Calculated properties

crystal & symmetry & case & theory & remark & volume per atom [A^3/atom] & lab value \\
\hline
NbTi$_3$N$_4$ & P4/mmm & [110] axis strained uniaxially by -1.2% & SevenNet-l3i5 (machine-learned potential) & - & 9.9 & - \\
Nb$_3$HfN$_4$ & Imm2 & biaxially strained by +2% in the (100) plane & r2SCAN & - & 11.2 & - \\
MoNbTaP$_3$ & R3 & - & SevenNet-0 (machine-learned potential) & - & 15.5 & - \\
GeCS4 & I-4 & - & PBEsol & - & 19.0 & - \\
ordered In$_{0.125}$Ga$_{0.875}$Se$_{0.875}$S$_{0.125}$ & P3m1 & [11$\bar{2}$0] axis strained uniaxially by +1% & SevenNet-0+D3(BJ) (machine-learned potential) & - & 25.1 & - \\
Sn$_2$Zn$_3$Pt$_3$ & Pmm2 & biaxially strained by +1% in the (010) plane & PET-MAD-S 1.6 (machine-learned potential) & - & 17.2 & - \\
Sn$_2$AsI & R$\bar{3}$m & pressurized to 1.5 GPa & vdW-DF-cx & - & 29.0 & - \\
hcp Al & - & hexagonal close-packed starting structure & PBE+D3(BJ)-ATM & - & 16.0 & Al (Fm-3m): volume = 16.60 Å³/atom (diffraction) \\
Ag3AsS3 & R3c & -2.4% biaxial strain in the (0001) plane & PBE & - & 22.6 & unstrained Ag3AsS3 (R3c): volume = 21.03 Å³/atom (300 K, diffraction) \\
ZrGeSi & C2/c & - & PBEsol & - & 16.9 & - \\
rock-salt NbC & Fm-3m & - & PET-MAD-S 1.6 (machine-learned potential) & - & 11.4 & volume = 11.16 Å³/atom (diffraction) \\
Ga7Te10 & R32 & +1.2% uniaxial strain along [1-100] & PBEsol & - & 30.9 & unstrained Ga7Te10 (R32): volume = 31.10 Å³/atom (diffraction) \\
ordered CdTe$_{0.75}$Se$_{0.25}$ & R3m & - & PBEsol & - & 26.0 & - \\
InGaAsSb & Pmm2 & -3% biaxial strain in the (001) plane & PET-MAD-S 1.6 (machine-learned potential) & - & 27.7 & - \\
SnSi$_4$C$_3$Ge$_2$ & R3m & pressurized to 4 GPa & LDA & - & 14.5 & - \\
Mo$_3$Ta & Pm$\bar{3}$n & - & PW91 & - & 16.7 & - \\
rhombohedral BiFeO3 & R3c & at 2.5 GPa & SevenNet-l3i5 (machine-learned potential) & - & 11.9 & BiFeO3 (R3c) at ambient pressure: volume = 12.47 Å³/atom (295 K, diffraction) \\
karrooite (Ti$_2$MgO$_5$) & Cmcm & biaxially strained by -1% in the (100) plane & GFN1-xTB (tight binding) & - & 9.8 & unstrained Ti2MgO5 (Cmcm): volume = 11.37 Å³/atom (diffraction) \\
Ti$_2$PbSrO$_6$ & I4mm & [100] axis strained uniaxially by +1.5% & PBE & - & 12.9 & - \\
zinc-blende AlAs & - & - & PET-MAD-S 1.6 (machine-learned potential) & - & 22.9 & volume = 22.67 Å³/atom (diffraction) \\
SnCuInAg & Pm & pressurized to 4.5 GPa & PET-MAD-S 1.6 (machine-learned potential) & - & 18.8 & - \\
Rb$_3$MoI$_6$ & No. 225 & at 15 GPa & PET-OMat-S (machine-learned potential) & - & 32.2 & - \\
Al$_2$RhRu & Fm$\bar{3}$m & - & PET-MAD-S 1.6 (machine-learned potential) & - & 13.3 & - \\
ordered KTa$_{0.5}$Nb$_{0.5}$O$_3$ & R3m & biaxially strained by +1.5% in the (0001) plane & PBE & - & 13.5 & - \\
ordered GaTe$_{0.25}$Se$_{0.5}$S$_{0.25}$ & P3m1 & P3m1 site ordering, fraction of unlike pairs = 25% & PBE+D3(BJ) & - & 25.1 & - \\
ordered In$_{0.75}$Ga$_{0.25}$N & C2/m & biaxially strained by -1.6% in the (001) plane & GFN1-xTB (tight binding) & - & 13.1 & - \\
MnGeO$_3$ & R3c & pressurized to 5 GPa & PBEsol+U & not the ground state & 9.9 & MnGeO3 (Pbca) at ambient pressure: volume = 12.07 Å³/atom (diffraction) \\
AlPt$_3$ & Pm$\bar{3}$m & [110] axis strained uniaxially by +3% & PET-OMat-S (machine-learned potential) & - & 15.2 & - \\
TaSiAs & P4/nmm & biaxially strained by -0.5% in the (001) plane & PBEsol & - & 15.8 & unstrained TaSiAs (P4/nmm): volume = 16.03 Å³/atom (diffraction) \\
Pd$_6$GeSi$_2$ & P$\bar{6}$2m & [11$\bar{2}$0] axis strained uniaxially by +1% & SevenNet-0 (machine-learned potential) & doubtful: it relaxed to a cell whose proportions differ from the given one's by over 8% & 15.0 & - \\
MgZn2Se3 & Imm2 & - & r2SCAN & - & 23.9 & - \\
AlGa$_2$As$_3$ & Imm2 & - & GFN1-xTB (tight binding) & - & 23.2 & - \\